- In2B3N5 [Fmm2, orthorhombic]: rev-vdW-DF2 distance from indium to the furthest atom in its first coordination sphere 2.063 Å
- WNb2Zr3N6 [Cmmm, orthorhombic]: PBE calculated E_gap 0.00 eV
- 2H-CrSe2: rev-vdW-DF2 average volume per atom 18.8 Å^3/atom
- NiCo2Fe2 [R3m, rhombohedral], on the lattice of Fe2Co2Pt: PBEsol D(E) averaged from about 0.2 eV below to about 0.2 eV above E_F 1.092 states/eV per atom, spin polarization around the Fermi energy -70.16 %, largest local spin magnetic moment μ_spin 2.633 Bohr magnetons
- Li4Au2GaPb [R3m], -2% biaxial strain in the (10-10) plane: PBEsol calculated E_gap 0.00 eV
- Hg2MgS2Se [P3m1, trigonal]: PBE (remark: doubtful) enthalpy of formation -0.52 eV per atom
- body-centered cubic Ta: r2SCAN incompressibility 203 GPa; vs experimental value: bulk modulus = 194 GPa (isothermal, pressure derivative fixed from ultrasonics, diamond anvil cell XRD)
- GeSnC [P3m1]: MACE-MPA-0 (machine-learned potential) average volume per atom 18.4 Å^3/atom
- SnGeSi2O8 [Immm, orthorhombic]: PBEsol (remark: without LO-TO splitting) top zone-centre optical mode 878 1/cm
- GaIn3Se3S [P3m1, trigonal], -1.5% biaxial strain in the (0001) plane: PBE+D3(BJ) a-axis lattice constant 3.858 Å, c 16.55 Å, ρ_calc 5.315 g/cm^3, avg. NN distance r_NN 2.568 Å, d_min(Ga–first shell) 2.509 Å, distance from gallium to the furthest atom in its first coordination sphere 2.613 Å
- Ti2HfC3 [C2/m, monoclinic]: SevenNet-l3i5 (machine-learned potential) G_Hill 172.6 GPa, VRH Young's modulus 416.7 GPa
- NiPtCo3Fe5 [Amm2, orthorhombic], +2% biaxial strain in the (001) plane, other dimensions held: PBE net magnetization 1.92 μB/atom
- Al8Te2Se3S3 [Cm, monoclinic], -2.25% biaxial strain in the (100) plane: rev-vdW-DF2 CBM effective mass 0.46 mₑ
- HgCdSe2 [P3m1], at 2 GPa: MACE-MPA-0 (machine-learned potential) lowest ω_opt(Γ) (< 0 if imaginary) 23.89 1/cm
- AgNaBr2 [P4/mmm, tetragonal]: r2SCAN m_h* (harmonic average over directions) 0.601 mₑ
- Al7InN8 [Cmmm, orthorhombic]: PBEsol average volume per atom 8.9 Å^3/atom
- Pb3Zn3S5Se [P3m1]: LDA CBM effective mass 1.13 mₑ
- FeCrO3 [R32, rhombohedral], +1.5% biaxial strain in the (11-20) plane: rigid-ion Morse (force field) average volume per atom 9.8 Å^3/atom
- Cs2AuTlI6 [P4/mmm]: r2SCAN ρ_calc 5.417 g/cm^3, avg. NN distance r_NN 3.166 Å, a-axis lattice constant 6.081 Å, c 11.84 Å, mean distance between the thallium site and the 6 closest atoms 3.093 Å
- Zr3SiO8 [P-43m], +1.2% uniaxial strain along [110]: PBE calculated minimum direct energy gap 3.859 eV
- CdCuPI [Pmm2, orthorhombic], at 1 GPa: r2SCAN calculated E_gap 0.00 eV
- TaHf4C2N3 [R-3m]: TPSS calculated E_gap 0.00 eV
- ZrAu2CaSe4 [I-4m2, tetragonal]: PBE enthalpy of formation -0.79 eV per atom
- Rb2TaNbO6 [Fm-3m], on the lattice of K2TaNbO6: PBE avg. NN distance r_NN 2.180 Å, mean distance between the rubidium site and the 12 closest atoms 2.848 Å
- ZrS2 [P2_1/c, monoclinic]: HSE06 calculated E_gap 1.50 eV; vs experimental value: ZrS2 (P-3m1): band gap = 1.78 eV (single crystal, optical absorption)
- TaNO [C2/m, monoclinic], +0.8% biaxial strain in the (001) plane: r2SCAN (remark: doubtful) m_h* (harmonic average over directions) 1.222 mₑ
- Sn2CaSrO6 [P4/mmm, tetragonal]: PBEsol G_Hill 88.26 GPa, VRH Young's modulus 223.5 GPa, C11 311.7 GPa, C12 84.29 GPa, C13 81.83 GPa
- PtPdGeSi [Pm, monoclinic], +1.5% biaxial strain in the (001) plane: PBEsol a-axis lattice constant 5.775 Å, b 3.618 Å, c 5.978 Å, ρ_calc 10.70 g/cm^3, avg. NN distance r_NN 2.468 Å, d_min(Si–first shell) 2.413 Å
- cubic AlP: GW (G₀W₀@PBEsol) calculated minimum direct energy gap 4.112 eV; vs experimental value: smallest direct gap = 3.63 eV (zincblende, 4 K, optical)
- CuAgCl2 [P3m1, trigonal], +3.6% biaxial strain in the (0001) plane, other dimensions held: GFN1-xTB (tight binding) CBM effective mass 0.76 mₑ
- RuCePO [P4/nmm, tetragonal]: LDA largest local spin magnetic moment μ_spin 0.422 Bohr magnetons
- SrAl2ZrO6 [R32], at 12 GPa: GLLB-SC calculated minimum direct energy gap 6.345 eV